How well do first-principles methods describe C8H20NiO8 (P-1)?

Volume. In the lab it is 8.35 Å³/atom (293 K, diffraction). Calculations give 7.75 Å³/atom with r2SCAN+rVV10.